First-principles data

With r2SCAN+D3(BJ), we obtain for Al$_{3}$AsPSb (space group #8) (+4.5% biaxial strain in the (001) plane, other dimensions held) a theoretical smallest valence-to-conduction band gap at the same k-point of 1.421 eV. Calculations on Mo$_{3}$Se$_{2}$Te$_{6}$W (space group #156) (+4.5% biaxial strain in the (0001) plane, other dimensions held) with rev-vdW-DF2 (remark: doubtful: the gap is so narrow that the bands may be crossed or inverted) yield a theoretical smallest valence-to-conduction band gap at the same k-point of 0.386 eV. With PBE, we obtain for HfTiO4 (space group P21/c) (-1% uniaxial strain along [100]) a theoretical smallest valence-to-conduction band gap at the same k-point of 2.209 eV. Calculations on Mg3ZnO4 (space group P3m1) with HSE06@PBE yield a theoretical smallest valence-to-conduction band gap at the same k-point of 4.046 eV. With HSE06, we obtain for FHK$_{2}$ (space group #123) (+3% biaxial strain in the (110) plane) a theoretical smallest valence-to-conduction band gap at the same k-point of 5.243 eV. Calculations on F$_{4}$Se (space group #19) with HSE06 yield a theoretical smallest valence-to-conduction band gap at the same k-point of 5.561 eV. Calculations on F$_{3}$MgNa (space group #62) (+1.5% uniaxial strain along [100]) with HSE03 yield a theoretical smallest valence-to-conduction band gap at the same k-point of 8.919 eV. Calculations on cubic BaTiO3 (space group Pm-3m) (+1.5% biaxial strain in the (001) plane) with optB86b-vdW yield a theoretical smallest valence-to-conduction band gap at the same k-point of 1.792 eV. When unstrained BaTiO3 (Pm-3m) is measured, the band gap is 3.41 eV (thermal gap from high-temperature equilibrium conductivity (above 600 C), conductivity minimum vs PO2). With HSE06, we obtain for Al$_{4}$AsP$_{3}$ (space group #38) a theoretical smallest valence-to-conduction band gap at the same k-point of 2.160 eV. Calculations on AlGaN$_{2}$ (space group #156) (at 5 GPa) with HSE06@PBE yield a theoretical smallest valence-to-conduction band gap at the same k-point of 4.310 eV. With HSE06, we obtain for LaScB2S6 (space group R-3) (on the lattice of LuScB2S6) a theoretical smallest valence-to-conduction band gap at the same k-point of 3.184 eV. Calculations on O$_{2}$Sn (space group #137) with HSE06 yield a theoretical smallest valence-to-conduction band gap at the same k-point of 2.564 eV. Measurements on O2Sn (P42/mnm) find a band gap of 3.6 eV (bulk). With LAK, we obtain for Cl$_{4}$MgZn (space group #115) (+2% uniaxial strain along [110]) a theoretical smallest valence-to-conduction band gap at the same k-point of 5.002 eV. Calculations on cubic LaGeAlTiO₆ (space group F4̄3m) with r2SCAN yield a theoretical smallest valence-to-conduction band gap at the same k-point of 3.049 eV. Calculations on GaInSe$_{2}$ (space group #187) (on the lattice of InGaS2) with HSE06@PBE yield a theoretical smallest valence-to-conduction band gap at the same k-point of 1.651 eV. Calculations on GeN$_{2}$OSi (space group #4) (+2% uniaxial strain along [010], other dimensions held) with HSE06@PBE yield a theoretical smallest valence-to-conduction band gap at the same k-point of 5.106 eV. With HSE06, we obtain for a two-dimensional (2D) nanosheet of Mo$_{2}$SeTe$_{3}$ (-1% uniaxial strain along a shortest lattice vector) a theoretical smallest valence-to-conduction band gap at the same k-point of 1.680 eV. With LDA, we obtain for Ga$_{3}$InN$_{4}$ (space group #8) (+1.5% biaxial strain in the (100) plane) a theoretical smallest valence-to-conduction band gap at the same k-point of 1.129 eV. When In0.25Ga0.75N (alloy, wurtzite, P63mc) is measured, the band gap is 2.71 eV (film, spectroscopic ellipsometry). With r2SCAN, we obtain for AlN$_{2}$Sc (space group #156) (+1.2% uniaxial strain along [11-20]) a theoretical smallest valence-to-conduction band gap at the same k-point of 3.625 eV. With GW (G₀W₀@PBE), we obtain for In2GaAl3N6 (space group P3m1) (at 10 GPa) a theoretical smallest valence-to-conduction band gap at the same k-point of 2.174 eV. Calculations on HfO$_{6}$Pb$_{2}$Ti (space group #123) with PBE yield a theoretical smallest valence-to-conduction band gap at the same k-point of 1.560 eV. Calculations on β-AlH$_{4}$Li with LAK yield a theoretical smallest valence-to-conduction band gap at the same k-point of 4.963 eV. With GW (G₀W₀@PBE), we obtain for MgO (space group Fm-3m) (at 10 GPa) a theoretical smallest valence-to-conduction band gap at the same k-point of 7.873 eV. When MgO (rock-salt, Fm-3m) at ambient pressure is measured, the band gap is 7.8 eV (approximate). Calculations on AlGa$_{3}$N$_{4}$ (space group #8) with HSE06@PBE yield a theoretical smallest valence-to-conduction band gap at the same k-point of 3.747 eV. When AlGa3N4 (alloy, P63mc) is measured, the band gap is 3.95 eV (film, 106 nm, 300 K, spectroscopic ellipsometry).